DFT results

Compound & Space group & Case & Functional & Remark & Result & experiment \\
\hline
La2Pd4GeSb3 & P-4m2 & - & PBEsol & - & mean atomic volume 21.4 Å³ per atom & - \\
CsUF6 & R-3 & - & PBEsol & - & heat of formation -3.41 eV atom⁻¹ & formation enthalpy = -2739 kJ/mol (298.15 K, solution calorimetry) \\
AgScSe2 & P3m1 & on the lattice of AgAlSe2 & MVS & - & hole effective mass mh* harmonically averaged over directions 0.338 mₑ & - \\
Hf2WV2Se10 & P-3m1 & - & LDA & doubtful & frequency of the lowest Γ-point optical mode (negative values denote imaginary frequencies) 19.16 cm-1 & - \\
TeSe3O & P1 & under uniaxial strain of +4.5% in the [010] direction & PBEsol & doubtful & hole effective mass mh* harmonically averaged over directions 0.724 mₑ & - \\
Hf2MnAu9 & P4/mmm & at the lattice parameters of Nb2MnAu9 & PET-OMat-S (machine-learned potential) & - & bulk elastic modulus 143 GPa & - \\
PtCu3 & Pm-3m & (110) biaxial strain, ε = +1% & PET-MAD-S 1.6 (machine-learned potential) & - & strain energy per atom 2.375 meV/atom; average in-plane stress (tensile positive) 3.025 GPa & - \\
ScP & P-6m2 & +3% [11-20] uniaxial strain, lateral dimensions fixed & r²SCAN & - & average DOS within approximately ±0.2 eV of the Fermi level 0.124 states/eV per atom; strain energy per atom 8.422 meV/atom; stress along the uniaxial loading direction (positive for tension) 4.624 GPa & - \\
Mg3Pt2Al4 & C2/m & at the lattice parameters of Mg3Pt2Ga4 & r²SCAN & - & average DOS within approximately ±0.2 eV of the Fermi level 0.275 states/eV per atom & - \\
W3VS6Se2 & P3m1 & at a pressure of 1 GPa & r²SCAN+D3(BJ) & - & volumetric strain -2.043 % & - \\
CuZnHgBSe4 & I-4 & - & HSE06 & - & heat of formation -0.40 eV atom⁻¹ & - \\
Ta4Ir & I4/m & - & r²SCAN & - & mean atomic volume 17.1 Å³ per atom & - \\
AgCo4 & I4/m & at the lattice parameters of IrCo4 & r²SCAN & - & average DOS within approximately ±0.2 eV of the Fermi level 0.752 states/eV per atom; DOS spin polarization near EF -67.60 %; largest atomic spin magnetic moment 1.836 μB & - \\
LuRu2BP & Cmcm & - & r²SCAN & without LO-TO splitting & highest optical phonon frequency at Γ 881 cm-1 & - \\
Ti4FeRh & P4/mmm & -1.5% uniaxial strain along [110], other dimensions held & PBEsol & - & average DOS within approximately ±0.2 eV of the Fermi level 0.807 states/eV per atom; strain energy per atom 3.505 meV/atom; stress along the uniaxial loading direction (positive for tension) -4.226 GPa & - \\
α-Y2Si2O7 & P-1 & -1% uniaxial strain along [001] & PBEsol & - & strain energy per atom 0.592 meV/atom; stress along the uniaxial loading direction (positive for tension) -1.542 GPa & - \\
scheelite LuNbO4 & - & +2.4% biaxial strain parallel to (001), zero out-of-plane strain & PBEsol & - & average in-plane stress (tensile positive) 8.579 GPa & - \\
InPtSi & Pnma & - & PBEsol & - & mean atomic volume 17.6 Å³ per atom & - \\
CaZrIrAl & F-43m & - & HSE06 & - & calculated bandgap energy 1.75 eV & - \\
Ca2Ni2O5 & P4/mmm & - & LDA & - & average DOS within approximately ±0.2 eV of the Fermi level 0.776 states/eV per atom & - \\
CaCoS2O8 & C2/m & +1% [100] uniaxial strain, lateral dimensions fixed & evGW@r²SCAN & - & calculated bandgap energy 7.97 eV & - \\
Ni8AgAu3 & P-6m2 & - & PET-OMat-S (machine-learned potential) & - & heat of formation 0.25 eV atom⁻¹ & - \\
HfMo7 & P4/mmm & - & MS0 & - & calculated bandgap energy 0.00 eV & - \\
SrCu2GeS4 & P3221 & +3% uniaxial strain along [11-20] & HSE06 & - & calculated min. direct gap 2.473 eV & - \\